Computed values

AgInTe$_{2}$ (silver indium telluride) (P$\bar{4}$m2, no. 115)
functional: r2SCAN+rVV10
V/N: 33.5 A^3/atom
measured: AgInTe2 (I-42d): volume 33.02 Å³/atom (diffraction)

Ca$_{4}$SbSe$_{3}$ (Immm, no. 71)
functional: r2SCAN+rVV10
shear modulus: 30 GPa
elastic modulus: 74 GPa